Calculated properties

Q: What does PBEsol give for a 2D slab of OPb (+6% in-plane uniaxial strain perpendicular to the shortest lattice vector)?
A: The ionization potential is 4.7 eV.

Q: What does HSE06 give for GaN3ScY (P3m1, trigonal) (lattice fixed to that of ScInGaN3)?
A: The computed smallest direct gap is 2.746 eV.

Task: estimate the r2SCAN result for NiPtSi (F-43m, cubic).
Answer: density of states within about 0.2 eV of the Fermi level 0.569 states/eV per atom and mean Fermi velocity 7.143 10⁵ m/s

Q: What does r2SCAN give for ordered GdSe0.5Te0.5 (R-3m, rhombohedral)?
A: The density of states within about 0.2 eV of the Fermi level is 0.502 states/eV per atom, the mean Fermi velocity is 3.966 10⁵ m/s and the largest spin moment on one atom is 6.839 μB.

Task: estimate the PBEsol result for ordered Sc0.5In0.5N (P4/mmm, tetragonal) (+3.38% shear, axes [100] and [001]).
Answer: computed band gap 0.5 eV

Q: What does MACE-MPA-0+D3(BJ) (machine-learned potential) give for AlGaSe3 (R32, rhombohedral)?
A: The formation energy is -0.6 eV per atom.

Task: estimate the TPSS result for Fe2KS6 (Fd-3m, cubic) (under 8 GPa pressure) (remark: not the ground state).
Answer: net magnetic moment 0.3 μB per atom

Task: estimate the EAM (force field) result for AlMo6Pt (Pm-3, cubic).
Answer: bulk modulus 231 GPa

Q: What does r2SCAN give for Ge2Hf3 (P4/mbm, tetragonal) (uniaxial strain ∥ [110]: +2.4%)?
A: The density of states within about 0.2 eV of the Fermi level is 0.603 states/eV per atom, the energy relative to the unstrained cell is 6.480 meV/atom and the uniaxial stress, positive in tension is 4.524 GPa.

Task: estimate the LDA result for ZnSnO2 (P4mm) (remark: doubtful: it includes the strain energy of another functional's geometry).
Answer: formation energy -1.3 eV per atom

Task: estimate the MACE-MPA-0 (machine-learned potential) result for a 2D slab of ordered W0.5Mo0.5O3 (uniaxially strained by -2.4% along a shortest lattice vector).
Answer: energy relative to the unstrained cell 5.052 meV/atom and uniaxial stress, positive in tension -3.646 N/m

Q: What does r2SCAN give for Sc2O3 (C2/m) (-3.6% uniaxial strain along [001], other dimensions held) (remark: doubtful)?
A: The energy relative to the unstrained cell is 15.00 meV/atom.

Task: estimate the r2SCAN result for BBe2F2O3Rb (R32, rhombohedral).
Answer: formation energy -3.1 eV per atom

Task: estimate the PBE result for Nb2O10TaV (P1, triclinic).
Answer: volume 14 Å³ per atom

Task: estimate the MACE-MPA-0 (machine-learned potential) result for MnAu2 (I4/mmm) (-3% biaxial strain in the (001) plane).
Answer: volume 17 Å³ per atom

Task: estimate the PBE+D3(BJ) result for ordered W0.5Mo0.5SSe (P3m1, trigonal) ((0001) in-plane biaxial strain of +2.4%, no out-of-plane cell relaxation).
Answer: mean distance to the nearest neighbour 2.466 Å, shortest distance from S to its first shell of neighbours 2.425 Å and longest distance from S to its first shell of neighbours 2.431 Å

Task: estimate the PBEsol result for IrCo7 (P-6m2).
Answer: density of states within about 0.2 eV of the Fermi level 0.949 states/eV per atom, spin polarisation near the Fermi level -38.30 % and largest spin moment on one atom 1.742 μB

Q: What does MACE-MPA-0 (machine-learned potential) give for Al2O6PbTi (R32, rhombohedral)?
A: The volume is 11 Å³ per atom.

Task: estimate the PBE+D3(BJ) result for rock-salt CdS (Fm-3m) (started as rocksalt).
Answer: density 5.992 g/cm³, mean distance to the nearest neighbour 2.715 Å, lattice constant a 5.430 Å and shortest distance from Cd to another atom 2.715 Å
Experimentally, it has a = 5.464 Å (powder). Experimentally, CdS (P63mc) has a density of 4.82 g/cm³ (300 K).

Q: What does PET-MAD-S 1.6 (machine-learned potential) give for ordered Hg0.5Zn0.5S (P63mc, hexagonal)?
A: The elastic constant C44 is 18.37 GPa, the Poisson's ratio (Hill average) is 0.355, the longitudinal speed of sound in a polycrystal is 3.851 km/s, the transverse speed of sound in a polycrystal is 1.826 km/s and the elastic Debye temperature is 216.1 K.

Q: What does rSCAN give for ordered Hf0.25Ti0.75Si0.75Ge0.25 (Pm, monoclinic) (+1.2% isotropic strain within the (010) plane)?
A: The density of states within about 0.2 eV of the Fermi level is 0.287 states/eV per atom, the energy relative to the unstrained cell is 3.557 meV/atom and the mean in-plane stress, positive in tension is 3.136 GPa.

Q: What does PBE give for ZnTe (P63/mmc) (remark: doubtful)?
A: The volume is 24 Å³ per atom.
Experiment gives ZnTe (F-43m) a volume of 28.22 Å³/atom (diffraction).

Task: estimate the PBE+U result for CaEu2Ga3Si3 (P63/mmc, hexagonal).
Answer: formation energy -0.5 eV per atom

Q: What does PET-OMat-S (machine-learned potential) give for gamma-Cu3Sn (Fm-3m)?
A: The volume is 15 Å³ per atom.
In experiments on Cu3Sn (Cmcm), the volume is 14.29 Å³/atom (293 K, diffraction).

Q: What does PBE give for La2RuVO6 (P4/mmm) (at 5 GPa) (remark: doubtful)?
A: The density of states within about 0.2 eV of the Fermi level is 0.493 states/eV per atom and the largest spin moment on one atom is 1.274 μB.

Q: What does PBEsol give for a 2D slab of Bi2GeTe4?
A: The electron affinity is 4.2 eV.

Task: estimate the PBEsol result for Mo2N3W (Cmc21, orthorhombic).
Answer: volume 10 Å³ per atom

Task: estimate the revPBE result for MoFe2Al (Fm-3m).
Answer: volume 13 Å³ per atom

Q: What does PBEsol give for B2 PtTi (remark: doubtful: the cell is unstable against strain in DFT)?
A: The elastic constant C11 is 165.4 GPa, the elastic constant C12 is 222.2 GPa and the elastic constant C44 is 57.50 GPa.

Q: What does PBEsol give for In2Sr (P6/mmm, hexagonal) (remark: doubtful: it relaxed to a cell whose proportions differ from the given one's by over 8%)?
A: The formation energy is -0.4 eV per atom.

Task: estimate the PBEsol result for NiSi2 (Fm-3m) (remark: without LO-TO splitting).
Answer: highest zone-center phonon frequency 330 cm⁻¹

Task: estimate the revTPSS result for ordered Sn0.5Ge0.5O2 (Pnc2, orthorhombic).
Answer: hole mass (harmonic mean over directions) 2.011 m_e